Calculated properties

| compound | space group | system | experimental value | functional | remark | result |
|---|---|---|---|---|---|---|
| tetragonal Mg5CuZn4 | P4/mmm | neutral magnesium vacancy (VMg) (site 3 of 3), 40-atom host supercell, chemical potentials taken from the elemental phases | - | HSE06 | doubtful: it includes the strain energy of another functional's geometry | formation energy 0.73 eV |
| (100) tetragonal Ba2ScO4 surface | I4/mmm | 10.3 Å thick layer | - | WC | - | density of states within about 0.2 eV of the Fermi energy 1.137 states/eV per atom |
| rhombohedral Sr4SnO6 | R-3c | gallium substituting for tin (GaSn), on 1 of 4 sublattice sites | - | HSE06 | - | calculated widest gap in the density of states around E_F 3.972 eV; calculated E_LUMO − E_HOMO 0.568 eV; net spin magnetic moment per cell 1 Bohr magnetons; highest spin moment of any atom 0.162 Bohr magnetons |
| tetragonal Ag2HgI4 | P-42m | cadmium substituting for mercury (CdHg), 16.7% Cd doping | Ag2HgI4 (I-4): band gap = 2.45 eV (nanostructure, diffuse reflectance) | SCAN+rVV10 | - | calculated widest gap in the density of states around E_F 1.419 eV; calculated E_LUMO − E_HOMO 1.419 eV |
| orthorhombic Fe2PdMn3Ni9 | Imm2 | - | - | PBEsol | - | mean bond length at the Pd site for 12-fold coordination 2.547 angstrom |
| hexagonal SrPt3Si2 | P6_3/mmc | gold substituting for platinum (AuPt) (7-fold site), on 1 of 18 sublattice sites | - | r²SCAN | - | substitution energy 1.15 eV |
| trigonal InAl5N6 | P3m1 | neutral nitrogen vacancy (VN) (site 1 of 6), supercell size: 48 atoms | - | HSE06 | - | calculated E_LUMO − E_HOMO 0.000 eV; highest spin moment of any atom 0.059 Bohr magnetons |
| TaFeGe | P-62m | - | - | SevenNet-0 (machine-learned potential) | - | lowest q = 0 optical phonon frequency ν_opt (minus sign if imaginary) 61.07 cm^-1 |
| triclinic In6AlP5Sb2 | P1 | germanium substituting for antimony (GeSb) (site 1 of 2), on 1 of 4 sublattice sites | - | HSE06 | - | calculated widest gap in the density of states around E_F 0.372 eV; calculated E_LUMO − E_HOMO 0.000 eV |
| monoclinic CuSn2GaO4 | C2/m | neutral copper vacancy (VCu), 32-atom host supercell, chemical potentials taken from the elemental phases | - | r2SCAN+D3(BJ)-ATM | - | formation energy 0.97 eV |
| chalcopyrite-type ZnSnSb2 | - | lithium substituting for zinc (LiZn), on 1 of 8 sublattice sites | - | r²SCAN | - | substitution energy -0.07 eV |
| (010) monoclinic Ga2Al2NP3 surface | Cm | 7.3 Å thick layer | - | WC | doubtful: it includes the strain energy of another functional's geometry | E_surf 0.78 J/m^2 |
| orthorhombic Ga4Al3P4As3 | Imm2 | neutral gallium vacancy (VGa) (site 3 of 4), 28-atom host supercell, chemical potentials taken from the elemental phases | - | r2SCAN+rVV10 | doubtful: it includes the strain energy of another functional's geometry | formation energy 4.29 eV |
| orthorhombic TaNb7N5 | Amm2 | neutral niobium vacancy (VNb) (site 3 of 4), supercell size: 26 atoms | - | r²SCAN | - | density of states within about 0.4 eV of the Fermi energy 0.461 states/eV per atom |
| tetragonal Hf3RhCu2 | P4/mmm | - | - | HSE12 | - | calculated E_gap 0.00 eV |
| SrNb6Sn6 | P6/mmm | neutral Nb-on-Sn antisite (site 3 of 3), 26-atom cell | - | r²SCAN | - | density of states within about 0.4 eV of the Fermi energy 0.569 states/eV per atom |
| tetragonal CdSn3Te4 | P4/mmm | - | - | r²SCAN | doubtful | density of states within about 0.4 eV of the Fermi energy 0.148 states/eV per atom |
| monoclinic InAl3AsSb3 | Pm | mercury substituting for aluminum (HgAl) (next to 1 As and 3 Sb), on 1 of 12 sublattice sites | - | r²SCAN | - | unit cell dimension a 7.567 angstrom; unit cell dimension b 4.326 angstrom; unit cell dimension c 7.600 angstrom; average bond length at the dopant site (4 nearest neighbors) 2.758 angstrom; relative variation of the volume per atom 0.751 % |
| orthorhombic ZrIrSi | Pnma | - | - | mBEEF | - | density of states within about 0.4 eV of the Fermi energy 0.502 states/eV per atom |
| KPdH | Cmcm | (100) surface, 5.4 Å film | - | vdW-DF2 | doubtful: it includes the strain energy of another functional's geometry | E_surf 0.37 J/m^2 |
| Fe2Pt2Ni3 | I4/mmm | Zn substituting for Pt, 1 in 10 | - | r²SCAN | - | unit cell dimension a 2.632 angstrom; unit cell dimension c 25.15 angstrom; average bond length at the dopant site (12 nearest neighbors) 2.639 angstrom; relative variation of the volume per atom -0.605 % |
| rhombohedral Y8GeAs4S3 | R-3m | neutral yttrium vacancy (VY) (next to 3 As, 1 Ge and 2 S), 32-atom host supercell, chemical potentials taken from the elemental phases | - | PBEsol | - | formation energy 4.49 eV |
| monoclinic In2Sb3GaTe9 | Cm | - | - | rev-vdW-DF2 | - | density of states within about 0.4 eV of the Fermi energy 0.338 states/eV per atom |
| MgFeRhPt | F-43m | - | - | r²SCAN | - | density of states within about 0.2 eV of the Fermi energy 0.750 states/eV per atom; ⟨v_F⟩ 2.584 10⁵ m/s; spin polarization P close to the Fermi level -66.10 %; highest spin moment of any atom 3.517 Bohr magnetons |